First-principles data

GaAs (P4$_{2}$/mnm), +2.4% biaxial strain parallel to (001) by GGA-PBEsol => cell volume per atom 25.2 A^3/atom; vs lab value: unstrained GaAs (F-43m): volume = 22.59 Å³/atom (diffraction)
Cd$_{3}$SnSe$_{4}$ (I-42m) by r²SCAN+D3(BJ) => cell volume per atom 30.6 A^3/atom
Fe$_{5}$Al$_{3}$ (Im-3m) by HSE06 hybrid DFT => cell volume per atom 13.1 A^3/atom
LuTi2AlGa3 (Fmm2) by OFR2 => cell volume per atom 17.0 A^3/atom
RbSnSb (P3m1) by TM => cell volume per atom 37.9 A^3/atom
ZrS3 (P21/m), +2% uniaxial strain along [100] by PET-OMat-S+D3(BJ) (machine-learned potential) => cell volume per atom 20.4 A^3/atom
VNbW2C2 (Pm) by r2SCAN meta-GGA => cell volume per atom 12.4 A^3/atom
BeO (P4$_{2}$/mnm) by PET-OMat-S (machine-learned potential) => cell volume per atom 7.3 A^3/atom; vs lab value: volume = 6.97 Å³/atom (diffraction)
Zr$_{5}$Mo (C2/m), +1.2% biaxial strain parallel to (001) by r²SCAN+D3(BJ)-ATM => cell volume per atom 21.8 A^3/atom
Zr$_{2}$TiNb$_{6}$ (Fmmm), pressure: 3 GPa by PET-MAD-S 1.6 (machine-learned potential) => cell volume per atom 18.7 A^3/atom
Ta3Ru4Cu (Pmmm), +1.5% uniaxial strain along [001] by MACE-MPA-0 (machine-learned potential) => cell volume per atom 15.2 A^3/atom
Bi2O2BrI (P4mm) by PBEsol+D3(BJ) (remark: doubtful: it relaxed to a cell whose proportions differ from the given one's by over 8%) => cell volume per atom 21.2 A^3/atom
HfPb$_{2}$ (Cmcm) by HSE06 hybrid DFT => cell volume per atom 24.9 A^3/atom
ZnHgBi$_{2}$As$_{2}$ (Pm) by optPBE-vdW => cell volume per atom 27.4 A^3/atom
ScBiO$_{4}$ (Cmmm) by vdW-DF3-opt2 => cell volume per atom 13.1 A^3/atom
MoCoRh$_{5}$Pb (Pmmm) by PET-OMat-S (machine-learned potential) => cell volume per atom 14.9 A^3/atom
HfZr$_{2}$Ru$_{3}$Fe$_{3}$Si$_{3}$ (Imm2) by AM05 => cell volume per atom 13.5 A^3/atom
In$_{6}$TeS$_{12}$ (R-3) by r2SCAN meta-GGA (remark: doubtful: it relaxed to a cell whose proportions differ from the given one's by over 8%) => cell volume per atom 24.8 A^3/atom
Tl$_{2}$HgSiSe$_{4}$ (I-42m) by HSE06 hybrid DFT => cell volume per atom 28.1 A^3/atom
ScPdCuSn (F-43m) by HSE06 hybrid DFT => cell volume per atom 17.0 A^3/atom
PdPtAgGa (I4/mmm) by r²SCAN+SOC => cell volume per atom 15.3 A^3/atom
Hf$_{3}$Nb$_{5}$Ru$_{4}$ (I4/mmm), under uniaxial strain of -2% in the [001] direction by SevenNet-l3i5 (machine-learned potential) => cell volume per atom 17.7 A^3/atom
Li5PS (P4/mmm), -0.8% uniaxial strain along [001] by vdW-DF-cx => cell volume per atom 14.2 A^3/atom
InB$_{4}$NSb$_{4}$ (R3m) by SG4 => cell volume per atom 17.5 A^3/atom
WRu$_{3}$ (Pm-3m) by r2SCAN meta-GGA => cell volume per atom 14.1 A^3/atom
chalcopyrite MgSiAs$_{2}$ by DFT-LDA => cell volume per atom 22.7 A^3/atom
LaTe$_{2}$ (C2/m) by GGA-PBEsol => cell volume per atom 35.6 A^3/atom; vs lab value: LaTe2 (P4/nmm): volume = 31.74 Å³/atom (diffraction)
Nb$_{2}$Rh (I4/mcm) by r2SCAN meta-GGA => cell volume per atom 17.1 A^3/atom
B4AsSb3 (R3m) by MACE-MPA-0 (machine-learned potential) => cell volume per atom 17.5 A^3/atom
Zn$_{5}$S$_{4}$Se (R3m) by HSE06 hybrid DFT => cell volume per atom 20.6 A^3/atom
Y$_{2}$NiAg (Amm2) by MACE-MPA-0 (machine-learned potential) => cell volume per atom 22.7 A^3/atom
Al4GaInP2Sb4 (Cm) by GGA-PBEsol => cell volume per atom 26.7 A^3/atom